DFT results

[GGA-PBE] alpha-aluminum oxide (R-3c), P = 15 GPa: static εr = 9.6 [lab value: Al2O3 (α, R-3c) at ambient pressure: static permittivity = 9.5]
[GGA-PBE] orthorhombic NbTi3Si2Ge2 (Pmmm): lowest zone-centre optic mode frequency (negative when imaginary) = 56.23 1/cm
[GGA-PBE] brookite TiO2 (Pbca), -2% uniaxial strain along [001]: lattice parameter a = 5.205 Å, lattice parameter b = 9.334 Å, unit-cell parameter c = 5.396 Å, mass density = 4.047 g/cm3, average nearest-neighbor distance = 1.890 Å, minimum distance from O to its nearest neighbors = 1.867 Å [lab value: TiO2 (Pbca): a = 5.138 Å (single crystal, 298 K, single-crystal X-ray diffraction, on the paper's own axes); unstrained TiO2 (brookite, Pbca): density = 4.17 g/cm³ (given as relative density)]
[HSE06@PBE] monoclinic ordered Ga0.75Al0.25N (Cm): theoretical minimum direct energy gap = 3.939 eV [lab value: Ga0.75Al0.25N (alloy, P63mc): band gap = 3.95 eV (film, 106 nm, 300 K, spectroscopic ellipsometry)]
[r²SCAN] monoclinic ordered Hf0.5Ti0.5MoC2 (C2/m), uniaxial strain ε = -1% along [010]: longest C–neighbour distance in the first coordination sphere = 2.346 Å, mean lateral strain ε_lat = 0.237 %
[GGA-PBE] Ti4Ru2CN (P-3m1): DOS within ~0.2 eV of EF = 0.528 states/eV per atom
[GGA-PBEsol] PtIrSi2 (Pmn21): DOS within ~0.2 eV of EF = 0.133 states/eV per atom
[GGA-PBE] monoclinic ordered Mg0.25Cd0.25Zn0.5Te (Pm): theoretical band gap = 1.29 eV